| Formula | Symmetry | Functional | Remark | E_form [eV/atom] | measured |
|---|---|---|---|---|---|
| Mg₂PtSn | P6₃/mmc | r2SCAN+SOC | - | -0.6 | - |
| Hf₂SnS₅Se | Cm | r2SCAN+D3(BJ) | - | -1.4 | - |
| Y₃Co | Pnma | MACE-MPA-0 (machine-learned potential) | - | -0.1 | - |
| V4Ru4Ir5 | I4/m | r2SCAN+SOC | doubtful: it includes the strain energy of another functional's geometry | -0.4 | - |
| Sc₆P₃Sb₂Bi | C2/m | SCAN | doubtful: it includes the strain energy of another functional's geometry | -1.3 | - |
| Lu2O3 | R-3c | r2SCAN+D3(BJ) | - | -3.9 | Lu2O3 (Ia-3): formation enthalpy = -1877 kJ/mol (powder, 298.15 K, assessed combustion calorimetry) |
| Al5As3Sb2 | Cm | MS2 | doubtful: it includes the strain energy of another functional's geometry | -0.4 | - |
| TaRhCu₄ | F4̄3m | BLYP | - | -0.1 | - |
| PtPdV₆Si₄ | Pm | MS-PBEl | doubtful: it includes the strain energy of another functional's geometry | -0.4 | - |
| ZrW2MoSe7S | Pm | r2SCAN+D3(BJ) | - | -0.8 | - |
| CoGe | Pnma | PBEsol | - | -0.3 | - |
| HfSb | P2₁3 | HSE06 | - | -0.7 | - |
| Sn3ReSe8 | Cm | r2SCAN+rVV10 | doubtful: it includes the strain energy of another functional's geometry | -0.2 | - |
| In₆GaAs₃Sb₄ | Cm | PBEsol | - | -0.1 | - |
| Pt₄Cu₃ | I4/mmm | HSE06 | doubtful: it includes the strain energy of another functional's geometry | -0.1 | - |
| MoPd₂ | Cmcm | HSE06 | doubtful: it includes the strain energy of another functional's geometry | -0.1 | - |